compound  space group  system  theory  volume [Å³ per atom]  expt.
lanarkite-type Pb2MoO5  -  uniaxially strained by +1% along [100]  PET-MAD-S 1.6 (machine-learned potential)  17.6  unstrained Pb2MoO5 (C2/m): volume = 16.98 Å³/atom (diffraction)
Cd3SSe2  R3  -  Stillinger-Weber (force field)  26.7  -
Ba2AgAuBi2  P-6m2  -  PET-OMat-S (machine-learned potential)  34.1  -
WMo3S6Se2  Cm  under 4 GPa pressure  PET-OMAD-S+D3(BJ) (machine-learned potential)  16.2  -
InGa2AlO6  R3  uniaxially strained by +1% along [1-100]  r²SCAN  10.2  -
zinc-blende InAs  F-43m  -3% biaxial strain in the (001) plane  SCAN  27.3  unstrained InAs (F-43m): volume = 27.79 Å³/atom (diffraction)
PdCrO2  C2/m  uniaxially strained by +3% along [010]  MACE-MPA-0 (machine-learned potential)  12.2  -
Cs2PtCl4  P4/mmm  -  GGA-PBEsol  35.5  Cs2PtCl4 (Cmcm): volume = 37.50 Å³/atom (diffraction)